{"formula": "MnZrO3", "sg": "R-3", "case": "neutral Mn_i center, calculated in a cell of 40 atoms", "xc": "DFT-PBEsol", "computed maximum bandgap in the neighbourhood of the Fermi energy [eV]": 0.951, "computed energy gap between occupied and unoccupied states [eV]": 0.000}
{"formula": "Cu2ZnO4", "sg": "Fddd", "case": "neutral Zn_Cu center, calculated in a cell of 28 atoms", "xc": "DFT-PBE", "computed maximum bandgap in the neighbourhood of the Fermi energy [eV]": 0.455, "computed energy gap between occupied and unoccupied states [eV]": 0.000}
{"formula": "defect chalcopyrite HgGa2S4", "sg": "I-4", "case": "In substituting for Hg, 1 in 5", "xc": "DFT-r2SCAN", "computed maximum bandgap in the neighbourhood of the Fermi energy [eV]": 1.923, "computed energy gap between occupied and unoccupied states [eV]": 0.000, "experiment": "undoped HgGa2S4 (I-4): band gap 2.84 eV"}
{"formula": "GeC7", "sg": "P-43m", "xc": "DFT-r2SCAN", "computed maximum bandgap in the neighbourhood of the Fermi energy [eV]": 2.636, "computed energy gap between occupied and unoccupied states [eV]": 2.636}
{"formula": "alpha-cristobalite silica", "xc": "DFT (LDA)", "computed maximum bandgap in the neighbourhood of the Fermi energy [eV]": 5.306, "computed energy gap between occupied and unoccupied states [eV]": 5.306, "experiment": "SiO2 (phase not stated): band gap 9.0 eV (indirect)"}
{"formula": "ordered Mg0.5Cd0.5S0.5Te0.5", "sg": "P3m1", "case": "Cu_Mg center, ε_biaxial = +1%, strain plane (0001) in the ordered-cell basis, doping level 1/9", "xc": "MS2", "computed maximum bandgap in the neighbourhood of the Fermi energy [eV]": 0.567, "computed energy gap between occupied and unoccupied states [eV]": 0.000}
{"formula": "ZrSnS2Se2", "case": "neutral V_Se center in a sheet, calculated in a cell of 36 atoms", "xc": "DFT-r2SCAN", "computed maximum bandgap in the neighbourhood of the Fermi energy [eV]": 0.288, "computed energy gap between occupied and unoccupied states [eV]": 0.000}
{"formula": "hexagonal zinc telluride", "sg": "P6_3mc", "case": "neutral Te_i center, calculated in a cell of 36 atoms", "xc": "HSE06@PBE", "computed maximum bandgap in the neighbourhood of the Fermi energy [eV]": 1.901, "computed energy gap between occupied and unoccupied states [eV]": 1.901, "experiment": "ZnTe (P63mc): band gap 2.3 eV (nanostructure, micro-photoluminescence of single nanowires at room temperature)"}
{"formula": "InAlN2", "sg": "P3m1", "case": "neutral Al-on-In antisite, 36-atom cell", "xc": "DFT-PBEsol", "computed maximum bandgap in the neighbourhood of the Fermi energy [eV]": 1.107, "computed energy gap between occupied and unoccupied states [eV]": 1.107, "experiment": "Al0.5In0.5N (alloy, wurtzite, P63mc): optical gap 2.56 eV (film, sputtered on sapphire, degenerate n-type 10^20-10^21 cm-3, Burstein-Moss shifted)"}
{"formula": "ordered Ga0.2Al0.8Sb", "sg": "Cm", "xc": "DFT (LDA)", "computed maximum bandgap in the neighbourhood of the Fermi energy [eV]": 0.940, "computed energy gap between occupied and unoccupied states [eV]": 0.940, "experiment": "Ga0.2Al0.8Sb (alloy, F-43m): band gap 1.49 eV (300 K, cast ingot, p-type 8.6e17 to 2.8e18 cm-3, optical)"}
{"formula": "Ba2LaSbO6", "sg": "R-3", "xc": "DFT (LDA)", "computed maximum bandgap in the neighbourhood of the Fermi energy [eV]": 4.047, "computed energy gap between occupied and unoccupied states [eV]": 4.047}
{"formula": "CsRbPb2Sn2O7", "sg": "P3", "case": "neutral Sn interstitial, 26-atom cell", "xc": "HSE06@PBE", "computed maximum bandgap in the neighbourhood of the Fermi energy [eV]": 1.667, "computed energy gap between occupied and unoccupied states [eV]": 1.667}
{"formula": "GeSi3O8", "sg": "Cmmm", "xc": "HSE06@PBE", "computed maximum bandgap in the neighbourhood of the Fermi energy [eV]": 6.073, "computed energy gap between occupied and unoccupied states [eV]": 6.073}
{"formula": "ZnSb2O4", "sg": "P42/mbc", "case": "neutral O vacancy (next to 1 Sb and 2 Zn), 28-atom cell", "xc": "DFT-r2SCAN", "computed maximum bandgap in the neighbourhood of the Fermi energy [eV]": 1.293, "computed energy gap between occupied and unoccupied states [eV]": 1.293}
{"formula": "yttrium orthoaluminate", "sg": "R-3c", "xc": "LDA (VWN)", "computed maximum bandgap in the neighbourhood of the Fermi energy [eV]": 4.978, "computed energy gap between occupied and unoccupied states [eV]": 4.978}
{"formula": "HfSiC2", "sg": "R3m", "case": "neutral Si_Hf center, calculated in a cell of 28 atoms", "xc": "DFT (LDA)", "computed maximum bandgap in the neighbourhood of the Fermi energy [eV]": 1.249, "computed energy gap between occupied and unoccupied states [eV]": 1.249}